Cd2PtAg (P4/mmm) by HSE (remark: doubtful) -> mean magnitude of the group velocity on the Fermi surface 11.27 10⁵ m/s
Hg3Zn3S4Se2 (P3m1) by GGA-PBEsol -> bulk modulus K 63 GPa
LaZr3N4 (Cmmm) by GGA-PBEsol -> softest optical mode frequency at q = 0 (negative if unstable) 107.2 cm-1, electron-phonon coupling strength λ 0.614, mean free path of electrons at 300 K 5.798 nm
Al5As2Sb3 (I-4m2) by PET-OMAD-S+D3(BJ) (machine-learned potential) -> formation energy -0.14 eV/atom
Ag (Fm-3m), +1.6% uniaxial strain along [111] by WC -> average volume per atom 17.0 A^3/atom; vs experiment: unstrained Ag (Fm-3m): volume = 16.87 Å³/atom (diffraction)
Mg2NaInSe4 (Cm) by HSE -> average volume per atom 28.3 A^3/atom
HfSn2O6 (P-31m), +2.4% uniaxial strain along [0001] by r²SCAN -> E_strained − E_unstrained 3.556 meV/atom, uniaxial tensile stress (negative in compression) 3.985 GPa
CdSn4S5 (R-3m) by r2SCAN+SOC -> average volume per atom 23.7 A^3/atom
NiAgCu3 (Imm2), +1.5% biaxial strain in the (001) plane by HSE -> N(E) within ~0.2 eV of EF 0.274 states/eV per atom, E_strained − E_unstrained 2.396 meV/atom, average in-plane stress (tensile positive) 1.946 GPa
LiSrAs (P63/mmc) by GGA-PBEsol -> extinction coefficient at 193 nm 1.935
CsKBr2 (R-3m) by HSE -> softest optical mode frequency at q = 0 (negative if unstable) 56.84 cm-1
Hf2Ge (I4/mcm), +1% uniaxial strain along [110] by PET-MAD-S 1.6 (machine-learned potential) -> softest optical mode frequency at q = 0 (negative if unstable) 82.35 cm-1